Simulation summary

- orthorhombic As1 Li1 O6 W1 in Imma, no. 74: PBEsol m_h* (harmonic average over directions) 1.125 m0
- orthorhombic Mo1 Si4 Ti2 W1 in Pmm2, no. 25, +1.5% biaxial strain in the (001) plane: r2SCAN electronic density of states near the Fermi level (within about 0.2 eV) 0.382 states/eV per atom
- 6R-CaGe2 in R-3m: LDA bulk modulus 57 GPa
- rhombohedral Ag1 S2 Ti1 in R3m, no. 160, on the lattice of AgZrS2: r2SCAN electronic density of states near the Fermi level (within about 0.2 eV) 0.378 states/eV per atom, mean carrier speed at the Fermi energy 2.474 10⁵ m/s, spin polarization near the Fermi level 94.08 %, max. atomic spin moment m_s 0.771 Bohr magnetons
- rhombohedral Ba1 Mg1 Se2 in R-3m, no. 166: PBE+D4 (remark: doubtful; without LO-TO splitting) highest Γ-point phonon frequency 335 1/cm
- hexagonal Ba1 Te3 Zr1 in P63/mmc, no. 194: MACE-MPA-0 (machine-learned potential) average volume per atom 34 Å^3/atom
- orthorhombic Hf2 Lu1 Zr1 in Pmm2, no. 25: r2SCAN average volume per atom 24 Å^3/atom
- FeSi-type RuSi: HSE06 (remark: doubtful: the step to a band edge, which was taken from another method's bands, may not hold here) theoretical minimum vertical band gap 0.715 eV [lab value: band gap = 0.31 eV (activated resistivity)]
- Zn2Ge2AsP3 in C2, at 6 GPa: r2SCAN effective mass of electrons 0.36 m0
- Ti2InC MAX phase, at 12 GPa: CHGNet 0.3.0 (machine-learned potential) min. optical phonon freq. at Γ (imag. as negative) 50.75 1/cm
- rhombohedral Co3 Pt1 S2 Si1 in R-3m, no. 166, at 20 GPa: RPBE total magnetic moment per atom 0.2 μB per atom
- Bi4 Ge1 Sn1 Te8, 2D sheet: PBEsol electron affinity (EA) 4.3 eV
- GeSb2Te4 in R-3m, +2% uniaxial strain along [1-100]: SevenNet-l3i5 (machine-learned potential) total energy per atom referenced to zero strain 0.345 meV per atom, σ_uniaxial (tensile > 0) 0.247 GPa
- tetragonal Mo1 N2 Nb1 in P4/mmm, no. 123: RPBE (remark: doubtful) mean carrier speed at the Fermi energy 5.173 10⁵ m/s
- orthorhombic Co5 Ge2 Pd3 Si2 in Pmm2, no. 25: AM05 (remark: doubtful: it includes the strain energy of another functional's geometry) E_f -0.3 eV atom⁻¹
- rhombohedral Be2 Cd5 S7 in R3m, no. 160: r2SCAN (remark: doubtful: it includes the strain energy of another functional's geometry) E_f -0.8 eV atom⁻¹
- tetragonal Al2 La1 Lu1 O6 in P4/mmm, no. 123: MACE-MPA-0 (machine-learned potential) bulk modulus 194 GPa
- rhombohedral Co3 Ge4 Ni1 in R3, no. 146, -0.8% biaxial strain in the (0001) plane: PBE (remark: doubtful: the k-mesh, or the interpolation on it, may be too coarse) electronic density of states near the Fermi level (within about 0.2 eV) 0.435 states/eV per atom
- Na2O in Pn-3m, on the lattice of Ag2O: r2SCAN effective mass of electrons 0.30 m0
- hexagonal Au2 In1 in P63/mmc, no. 194: PBEsol (remark: without LO-TO splitting) highest Γ-point phonon frequency 154 1/cm
- monoclinic Au2 O3 Sc2 Se3 in C2, no. 5, +1% uniaxial strain along [100]: PET-OMAD-S+D3(BJ) (machine-learned potential) average volume per atom 17 Å^3/atom
- CuCo2O2S2 in Imma: SevenNet-0 (machine-learned potential) (remark: doubtful: it relaxed to a cell whose proportions differ from the given one's by over 8%; without LO-TO splitting) highest Γ-point phonon frequency 719 1/cm
- orthorhombic Cr1 N3 Nb1 Zr1 in Imm2, no. 44: PBEsol theoretical density 7.441 g/cm3, average distance from each atom to its closest neighbor 2.119 Å, unit-cell parameter a 3.075 Å, cell length b 4.397 Å, c 9.181 Å, average nearest-neighbor distance at the 6-coordinate Cr site 2.129 Å
- tetragonal As8 La3 Tb1 V8 in P4/mmm, no. 123: PBE average volume per atom 19 Å^3/atom